{"formula": "Ni3In2Bi2", "sg": "C2/m", "case": "(001) surface, 10.5 Å film", "xc": "r2SCAN+SOC", "electron work function [eV]": 3.92}
{"formula": "tetragonal CsRb5O2Br2", "sg": "I4/mmm", "xc": "DFT-PBE", "computed bandgap [eV]": 0.32}
{"formula": "monoclinic In5Ga2P7", "sg": "Cm", "case": "neutral vacant indium site (site 3 of 3), 28-site supercell", "xc": "DFT-PBEsol", "remark": "doubtful: the moment doesn't fit the electron count, so bands are partly filled on this k-mesh", "total magnetic moment per cell [μ_B]": 0.683, "maximum local spin moment [μ_B]": 0.110}
{"formula": "wolframite-type nickel tungsten oxide (001) surface", "case": "film 7.4 angstroms in thickness", "xc": "DFT-PBEsol", "surface energy σ [J m⁻²]": 1.39}
{"formula": "Rb", "sg": "Im-3m", "xc": "DFT-PBE", "cell parameter a [Å]": 5.664, "measured": "a = 5.62 Å (bcc, A2, 100 K)"}
{"formula": "trigonal HfZrS2Te2", "sg": "P3m1", "case": "iodine at the tellurium position (next to 3 Hf), x_I = 25%", "xc": "r2SCAN+D3(BJ)-ATM", "N(E) within ~0.4 eV of EF [states/eV per atom]": 0.333}
{"formula": "orthorhombic boron nitride", "sg": "Fmm2", "case": "ultrathin sheet, 2 ML", "xc": "DFT (LDA)", "E_vac − E_CBM [eV]": 2.10, "measured": "BN (cubic, F-43m): electron affinity -0.3 eV"}
{"formula": "AgGaBr4", "sg": "C2/m", "case": "sheet, 2 layers", "xc": "HSE06@PBE", "computed minimum direct band gap [eV]": 2.414}
{"formula": "trigonal AISe (11-20) surface", "sg": "P3m1", "case": "film 8.6 angstroms in thickness", "xc": "DFT (LDA)", "surface energy σ [J m⁻²]": 0.27}
{"formula": "monoclinic Cd2Zn2SSe3", "sg": "Pm", "xc": "Stillinger-Weber (force field)", "cell volume per atom [Å^3/atom]": 24.4}
{"formula": "Tl5InI6", "case": "ultrathin sheet", "xc": "DFT (LDA)", "E_mix (reference: InI and TlI sheets of the same type) [meV atom⁻¹]": 0.207}
{"formula": "corundum-type Ti2O3", "sg": "R-3c", "case": "(0001) surface, 4.7 Å film", "xc": "DFT (r2SCAN)", "remark": "doubtful: it includes the strain energy of another functional's geometry", "surface energy σ [J m⁻²]": 1.31}
{"formula": "In2Mn2O7", "sg": "Fd-3m", "case": "neutral Mn vacancy, 44-atom cell", "xc": "DFT-PBEsol", "mean outward relaxation of the nearest neighbours around the defect [Å]": 0.315, "maximum atomic displacement in the host lattice [Å]": 0.532}
{"formula": "rhombohedral lanthanum(III) iodide", "sg": "R-3", "case": "ultrathin sheet, 2 ML", "xc": "HSE06@PBE", "computed bandgap [eV]": 4.92, "measured": "bulk LaI3 (Cmcm): band gap 3.3 eV"}
{"formula": "LaY3O6", "sg": "P3m1", "case": "neutral Y vacancy (site 2 of 3), 30-atom cell, from the pure elements", "xc": "MACE-MPA-0 (machine-learned potential)", "E_form [eV]": 11.72}
{"formula": "BC8 germanium", "xc": "DFT-PBEsol", "N(E) within ~0.4 eV of EF [states/eV per atom]": 0.246}
{"formula": "Al5GaN6", "case": "(10-10) film, about 9 Å thick ({11-20} on the underlying hexagonal axes), with In for the outermost Al", "xc": "DFT (r2SCAN)", "E_vac − E_CBM [eV]": 3.71}
{"formula": "orthorhombic ordered Hf0.25Ti0.75O2", "sg": "C222", "case": "neutral vacant oxygen site (site 2 of 3), 36 atoms per supercell, pure elements as reference", "xc": "MACE-MPA-0 (machine-learned potential)", "E_form [eV]": 4.88}
{"formula": "Al5InTe3Se3", "case": "ultrathin sheet", "xc": "hybrid DFT (HSE06)", "remark": "doubtful", "E_vac − E_CBM [eV]": 3.69}
{"formula": "LaYNb2O8", "sg": "C2", "case": "neutral La-on-Nb antisite (site 2 of 2), 24-atom cell", "xc": "DFT-PBEsol", "total magnetic moment per cell [μ_B]": 1.999, "maximum local spin moment [μ_B]": 0.402}
{"formula": "Hf3ZrO8", "sg": "Pmm2", "case": "In substituting for Hf (site 1 of 2), 1 in 6", "xc": "DFT-PBEsol", "cell parameter a [Å]": 3.597, "unit cell dimension b [Å]": 7.217, "length of lattice vector c [Å]": 5.153, "mean dopant-site bond length (CN = 4) [Å]": 2.098, "change in average atomic volume [%]": 1.447}
{"formula": "In4AlGa3S2Se6", "sg": "P3m1", "xc": "PET-OMat-S+D3(BJ) (machine-learned potential)", "cell volume per atom [Å^3/atom]": 26.0}
{"formula": "monoclinic BaSeS", "sg": "Cc", "xc": "PBE+D3", "average electron effective mass [m₀]": 0.30}
{"formula": "hexagonal ordered GaTe0.5Se0.5", "sg": "P63mc", "case": "ultrathin sheet, 4 ML", "xc": "PBE+D3(BJ)", "hole effective mass (harmonic mean over directions) [m₀]": 1.249}
{"formula": "tetragonal Y2BiO2", "sg": "I4/mmm", "case": "sulfur at the oxygen position, x_S = 25%", "xc": "r2SCAN+SOC", "N(E) within ~0.4 eV of EF [states/eV per atom]": 0.178}
{"formula": "MgCd2ZnS4", "sg": "P3m1", "case": "Ga substituting for Zn, 1 in 4", "xc": "DFT-PBEsol", "substitution energy E_sub [eV]": 1.10}
{"formula": "Ba2SrCaTi4O12", "sg": "I4/mmm", "xc": "BLYP", "formation energy from the elements [eV atom⁻¹]": -3.21}
{"formula": "W3Ge2Si4", "sg": "C2/m", "case": "(100) surface, 8.0 Å film", "xc": "DFT-PBE", "N(E) within ~0.2 eV of EF [states/eV per atom]": 0.647}
{"formula": "normal spinel magnesium thioindate", "xc": "DFT (r2SCAN)", "remark": "doubtful: it includes the strain energy of another functional's geometry", "formation energy from the elements [eV atom⁻¹]": -1.06}
{"formula": "orthorhombic ordered Hf0.25Zr0.75Al3", "sg": "Amm2", "xc": "DFT-PBEsol", "remark": "doubtful: it relaxed to a cell whose proportions differ from the given one's by over 8%", "formation energy from the elements [eV atom⁻¹]": -0.48}
{"formula": "tetragonal SrAuSi3 (100) surface", "sg": "I4mm", "case": "film 8.8 angstroms in thickness", "xc": "MACE-MPA-0 (machine-learned potential)", "surface energy σ [J m⁻²]": 0.68}
{"formula": "PbSbO2Cl", "sg": "Cmcm", "case": "Ga substituting for Pb, 1 in 6", "xc": "DFT (r2SCAN)", "total magnetic moment per cell [μ_B]": 1, "maximum local spin moment [μ_B]": 0.196}